{"compound": "rhombohedral Sr3Nb2O8(01-15) surface", "space_group": "#166", "method": "r²SCAN+rVV10", "specific surface energy [J/m^2]": 0.86}
{"compound": "rhombohedral ordered Cd0.8Zn0.2Se", "space_group": "#160", "method": "derived from AMSET without the carriers' screening of phonons (r²SCAN's bands fitted to HSE06's, with spin-orbit coupling), and from the phonons' Boltzmann equation (r²SCAN+rVV10)", "maximum n-type thermoelectric figure of merit at 900 K (κL scaled from 300 K)": 0.355}
{"compound": "orthorhombic Bi24Nb2O41", "space_group": "#16", "method": "DFT-PBEsol", "shear modulus of elasticity [GPa]": 29, "modulus of elasticity [GPa]": 73}
{"compound": "Al2Se3", "space_group": "Cc", "method": "hybrid DFT (HSE06)", "calculated minimum direct energy gap [eV]": 2.93, "volumetric mass density [g/cm³]": 3.80, "formation energy ΔEcp relative to the most competing phases [meV atom⁻¹]": 16, "expt.": "band gap = 3.1 eV, density = 3.91 g/cm³ (monoclinic)"}
{"compound": "hexagonal ZrTaB4", "space_group": "#191", "method": "DFT (r2SCAN)", "shear modulus of elasticity [GPa]": 230, "modulus of elasticity [GPa]": 541}
{"compound": "tetragonal RbCaAs", "space_group": "#129", "method": "derived from AMSET without the carriers' screening of phonons (r²SCAN's bands fitted to HSE06's, with spin-orbit coupling), and from the phonons' Boltzmann equation (r²SCAN+rVV10)", "figure of merit zT at 900 K and optimal hole doping, with κl scaled from its 300 K value": 0.262}
{"compound": "RhSb2", "space_group": "P-1", "method": "r²SCAN+D4", "volumetric mass density [g/cm³]": 8.33, "formation energy ΔEcp relative to the most competing phases [meV atom⁻¹]": 192, "density of states at the Fermi level [per eV per atom]": 0.19, "expt.": "RhSb2 (P21/c): density = 8.89 g/cm³ (X-ray)"}
{"compound": "tetragonal AgAl3As2Se2", "space_group": "#115", "method": "a thermal average over PBEsol's bands (fitted to HSE06's)", "conduction-band conductivity mass m*σ based on HSE06 band energies [m₀]": 0.179}
{"compound": "Hf2Ni3P3", "space_group": "Pnma", "method": "DFT (r2SCAN)", "net spin moment [μ_B/atom]": 0.00}
{"compound": "hexagonal Zr4CuAl(11-21) surface", "space_group": "#187", "method": "DFT (r2SCAN)", "work function Φ [eV]": 3.60}
{"compound": "tetragonal AgIn2AsS2", "space_group": "#119", "method": "HSEsol", "low-frequency dielectric constant": 11.0}
{"compound": "triclinic Cr6O11", "space_group": "#2", "method": "DFT (r2SCAN)", "formation energy [eV per atom]": -2.25}
{"compound": "LuGa3", "space_group": "Pm-3m", "method": "DFT (r2SCAN)", "bulk modulus B0 [GPa]": 77}
{"compound": "orthorhombic CaRh2O4", "space_group": "#62", "method": "hybrid DFT (HSE06)", "HSE06 lattice thermal conductivity in the a direction at 300 K from the phonon BTE [W/mK]": 10.35, "BTE-calculated LTC along the b axis at 300 K using HSE06 [W/mK]": 40.61, "lattice thermal conductivity along the c axis at 300 K (BTE, HSE06) [W/mK]": 13.83, "Λ at κ_cum/κL = 0.5 (HSE06 phonon BTE, 300 K) [nm]": 48.6, "mean phonon thermal conductivity κph at 300 K for isotopically pure material (Boltzmann transport, HSE06) [W/mK]": 21.88, "relative contribution of four-phonon processes to the scattering of heat-carrying modes at 300 K, from the Boltzmann transport equation with HSE06 [%]": 10.0}
{"compound": "orthorhombic LuCuO3(2 1 0) surface", "space_group": "#62", "method": "r²SCAN+U+rVV10", "remark": "may be polar", "specific surface energy [J/m^2]": 1.62}
{"compound": "cubic Cs2NaSbCl6", "method": "r²SCAN+rVV10", "energy of the next band above the CBM at the same k-point, relative to the CBM [eV]": 1.01, "smallest energy separation to the next band among states near the valence band maximum [eV]": 1.23, "hole effective mass in the lightest direction [m₀]": 2.48, "highest hole effective mass in any crystal direction [m₀]": 2.48, "depth of the highest opposite-spin valence state below the valence band maximum [eV]": 0.00, "vertical energy spacing from the valence band edge to the next band below [eV]": 1.56}
{"compound": "BaInGeH", "space_group": "P3m1", "method": "DFT (r2SCAN)", "r2SCAN Boltzmann-transport lattice thermal conductivity κl along the best-conducting direction at 300 K [W/mK]": 5.06}
{"compound": "monoclinic Ni3AlO6", "space_group": "#11", "method": "Meep, on r²SCAN with the gap of HSE06", "wire-grid polarizer extinction ratio at 365 nm [dB]": 8.5, "transmittance of the wire-grid polariser at a wavelength of 365 nm [%]": 82}
{"compound": "monoclinic LiTiV3O10", "space_group": "#6", "system": "temperature: 300, grain: 50", "method": "Boltzmann equation in PET-MAD, on a structure that the potential relaxed and DFT didn't", "average lattice thermal conductivity at 300 K from the Boltzmann transport equation with a machine-learned potential [W/mK]": 2.53, "maximum directional lattice thermal conductivity κ_lat at T = 300 K (BTE with MLIP force constants) [W/mK]": 4.24, "lowest directional lattice thermal conductivity at 300 K from the Boltzmann transport equation with a machine-learning interatomic potential [W/mK]": 1.25, "max-to-min anisotropy ratio of the phonon thermal conductivity at 300 K from BTE calculations with a machine-learned force field": 3.40, "κL,avg (300 K, isotopically pure, BTE, MLIP) [W/mK]": 2.54, "average fractional linewidth Γ/ω at T = 300 K from the phonon BTE with an ML potential [%]": 5.34}
{"compound": "famatinite-type In0.25Ga0.75P", "method": "DFT (r2SCAN)", "formation energy [eV per atom]": -0.47}
{"compound": "hexagonal Li3Ni2Al3(10-10) surface", "space_group": "#189", "method": "DFT (r2SCAN)", "work function Φ [eV]": 3.31}
{"compound": "orthorhombic HfSnO4", "space_group": "#65", "method": "HSE06 with spin-orbit coupling", "calculated VBM–CBM gap [eV]": 4.12}
{"compound": "MoAlSi", "space_group": "P3212", "method": "DFT (r2SCAN)", "shear modulus of elasticity [GPa]": 132, "modulus of elasticity [GPa]": 321}
{"compound": "tetragonal Ca3SnSe4", "space_group": "#123", "method": "r²SCAN+rVV10", "r2SCAN Boltzmann-transport lattice thermal conductivity κl along the best-conducting direction at 300 K [W/mK]": 5.28}
{"compound": "trigonal CaCdSeS", "space_group": "#156", "method": "DFT (r2SCAN)", "formation energy [eV per atom]": -1.46}
{"compound": "Bi4Zn3Ni3O16", "space_group": "P21/c", "method": "r²SCAN+U", "volume [A^3/atom]": 12.5}
{"compound": "In3PTe3", "space_group": "Pmn21", "method": "r²SCAN+rVV10", "net spin moment [μ_B/atom]": 0.00}
{"compound": "tetragonal Cd5OS4", "space_group": "#119", "method": "Boltzmann equation in r²SCAN+rVV10", "wave-like tunneling fraction of the lattice thermal conductivity at 300 K from the Boltzmann transport equation with r2SCAN [%]": 2.72, "lattice thermal conductivity anisotropy ratio κ_max/κ_min at 300 K (BTE, r2SCAN)": 1.67, "lattice thermal conductivity along the least conductive direction at 300 K (BTE, r2SCAN) [W/mK]": 3.14, "r2SCAN Boltzmann-equation mean phonon linewidth relative to frequency at 300 K [%]": 1.40, "direction-averaged lattice contribution to the thermal conductivity at 300 K from Boltzmann transport theory at the r2SCAN level [W/mK]": 4.54}
{"compound": "zeta-Fe2N-type tungsten semicarbide(1 2 1) surface", "method": "DFT (r2SCAN)", "specific surface energy [J/m^2]": 2.87}
{"compound": "chalcopyrite copper gallium telluride", "system": "temperature: 300, bands: hse06, carriers: electrons, doping: 19", "method": "AMSET without the carriers' screening of phonons (r²SCAN's bands fitted to HSE06's, with spin-orbit coupling)", "n-type carrier mobility at 300 K computed with AMSET [cm² V⁻¹ s⁻¹]": 1376, "second-best-axis μn at 300 K computed with AMSET [cm² V⁻¹ s⁻¹]": 1343, "Fröhlich scattering fraction for electrons in the impurity-free crystal at 300 K [%]": 86, "inverse electron lifetime due to polar phonons in the impurity-free crystal at 300 K [per ps]": 7.3, "AMSET-calculated mobility at 300 K for an electron concentration of 10¹⁹ cm⁻³ [cm² V⁻¹ s⁻¹]": 361, "n-type electrical conductivity from AMSET at a carrier density of 10¹⁹ cm⁻³ and T = 300 K [S/cm]": 579}
{"compound": "trigonal CaMg2As2", "space_group": "#164", "method": "HISS", "calculated HISS band gap [eV]": 2.21, "calculated smallest vertical gap relative to the band gap Eg, both from HISS [eV]": 0.63}
{"compound": "rhombohedral strontium cerate", "space_group": "#161", "method": "DFT (r2SCAN)", "κL along a at 600 K (BTE, r2SCAN) [W/mK]": 2.30, "lattice contribution to the thermal conductivity along b at 600 K (Boltzmann transport, r2SCAN meta-GGA) [W/mK]": 2.30, "lattice contribution to the c-axis thermal conductivity at 600 K from Boltzmann transport theory at the r2SCAN level [W/mK]": 1.87, "Λ at κ_cum/κL = 0.5 (r2SCAN phonon BTE, 600 K) [nm]": 24.8, "r2SCAN-BTE orientationally averaged lattice thermal conductivity at 600 K in the isotopically pure limit [W/mK]": 2.16, "four-phonon contribution to the total scattering rate of heat-carrying phonons at 600 K (BTE, r2SCAN) [%]": 10.5}